r²SCAN+rVV10 run on marcasite-type cobalt ditelluride finished: average volume per atom = 22.0 Å3/atom [experiment: volume 21.60 Å³/atom (diffraction)]
r²SCAN+D4 run on Ta2Sb3S4 (P2_1/m) finished: average volume per atom = 22.9 Å3/atom
r²SCAN+U run on ScIrMo2O8 (C2/m) finished: average volume per atom = 11.3 Å3/atom
r2SCAN run on Ta5Ni13Pd2 (I4/mmm) finished: average volume per atom = 12.5 Å3/atom